CsRb2InCl6 (space group R3) / HSE / lowest ω_opt(Γ) (< 0 if imaginary) 39.86 cm⁻¹
LaFeNiSi2 (space group I-4m2) / r²SCAN / lowest ω_opt(Γ) (< 0 if imaginary) 151.6 cm⁻¹
ordered Hg0.25Zn0.75Se0.25Te0.75 (space group Pmm2), [100]–[010] shear strain: +3.38% / r²SCAN / lowest ω_opt(Γ) (< 0 if imaginary) 27.17 cm⁻¹
CuMg3Zn2 (space group Amm2), constrained to the AgMg3Zn2 lattice / r²SCAN / lowest ω_opt(Γ) (< 0 if imaginary) 71.85 cm⁻¹
RuAsTe (space group P2_1/c), [100]–[010] shear strain: +3.6% / r²SCAN / lowest ω_opt(Γ) (< 0 if imaginary) 100.5 cm⁻¹
Al3B2As5 (space group R3m), under biaxial strain of +2.4% in the (10-10) plane, other dimensions fixed / r²SCAN / lowest ω_opt(Γ) (< 0 if imaginary) 58.96 cm⁻¹
ordered PbSe0.5Te0.5 (space group R-3m) / GGA-PBEsol / lowest ω_opt(Γ) (< 0 if imaginary) 46.88 cm⁻¹ / orientation-averaged phonon thermal conductivity at room temperature 1.573 W/m-K / lattice contribution to the thermal conductivity normal to the c axis at room temperature 1.528 W/m-K / directionally averaged lattice thermal conductivity at room temperature without isotope scattering 1.576 W/m-K; vs expt.: PbSe0.5Te0.5 (alloy, Fm-3m): thermal conductivity = 0.88 W/(m K) (295 K, less the electrons' part)
RbLaSnBr6 (space group P312) / GGA-PBEsol / lowest ω_opt(Γ) (< 0 if imaginary) 13.71 cm⁻¹ / orientationally averaged electronic relative permittivity ε_r,∞ 3.432 / orientationally averaged refractive index in the long-wavelength limit 1.853 / optical anisotropy Δn (n_e − n_o) -0.188
SrPdH4 (space group Immm) / HSEsol / lowest ω_opt(Γ) (< 0 if imaginary) 110.0 cm⁻¹
SrAg3Ga (space group I4mm) / GGA-PBEsol / lowest ω_opt(Γ) (< 0 if imaginary) 11.94 cm⁻¹
NaRhF6 (space group R-3) / r²SCAN (remark: doubtful: two programs disagree under PBEsol) / lowest ω_opt(Γ) (< 0 if imaginary) -856.8 cm⁻¹
cobalt diantimonide (space group I4/mcm) / AM05 / lowest ω_opt(Γ) (< 0 if imaginary) 76.34 cm⁻¹
GaAlP2 (space group R3m), +1.5% biaxial strain in the (0001) plane, other dimensions held / PET-OMAD-S (machine-learned potential) / lowest ω_opt(Γ) (< 0 if imaginary) 89.41 cm⁻¹
Hf5Au (space group P4/mmm) / vdW-DF3-opt1 / lowest ω_opt(Γ) (< 0 if imaginary) 62.08 cm⁻¹
BaYSe2F (space group P4/mmm), (001) biaxial strain, ε = -1% / GGA-PBEsol / lowest ω_opt(Γ) (< 0 if imaginary) 39.88 cm⁻¹ / orientationally averaged electronic relative permittivity ε_r,∞ 5.871 / orientationally averaged refractive index in the long-wavelength limit 2.423 / optical anisotropy Δn (n_e − n_o) -0.396
LuNi4In (space group F-43m) / HSE / lowest ω_opt(Γ) (< 0 if imaginary) 114.3 cm⁻¹
RbAlPH (space group P6_3mc), (0001) biaxial strain, ε = +1.5% / PET-OMAD-S (machine-learned potential) / lowest ω_opt(Γ) (< 0 if imaginary) 61.42 cm⁻¹
MnFe2Ni (space group R-3m) / MEAM (force field) / lowest ω_opt(Γ) (< 0 if imaginary) 78.97 cm⁻¹
ordered PbSbO2Br0.5Cl0.5 (space group Amm2), uniaxial strain ∥ [001]: +1.6%, transverse dimensions constant / r²SCAN / lowest ω_opt(Γ) (< 0 if imaginary) 54.11 cm⁻¹ / orientationally averaged electronic relative permittivity ε_r,∞ 5.282 / orientationally averaged refractive index in the long-wavelength limit 2.298
cubic antiperovskite Ca3GeO (space group Pm-3m), at 4 GPa / SOGGA11 (remark: doubtful) / lowest ω_opt(Γ) (< 0 if imaginary) 116.2 cm⁻¹
Pt6CdAg3 (space group Pm), (010) biaxial strain, ε = +2.25% / PET-OMAD-S (machine-learned potential) / lowest ω_opt(Γ) (< 0 if imaginary) 29.34 cm⁻¹
AuNiO2 (space group P6_3/mmc), constrained to the AuRhO2 lattice / HSE / lowest ω_opt(Γ) (< 0 if imaginary) -496.7 cm⁻¹
gadolinium orthogallate (space group R-3c), constrained to the GdAlO3 lattice / HSE / lowest ω_opt(Γ) (< 0 if imaginary) -59.58 cm⁻¹
Ba2ScBiO6 (space group R-3), (0001) biaxial strain, ε = -2% / SevenNet-0 (machine-learned potential) / lowest ω_opt(Γ) (< 0 if imaginary) -48.65 cm⁻¹